formula	space group	method	result	measured
rhombohedral Ni3Fe	R-3m	LDA	total magnetic moment per atom 1.00 Bohr magnetons per atom	Ni3Fe (Pm-3m): saturation moment per atom = 1.183 μB (magnetic induction)
rock-salt NaCl	-	PBE+D3	average volume per atom 22.5 A^3/atom	volume = 22.43 Å³/atom (298 K, diffraction)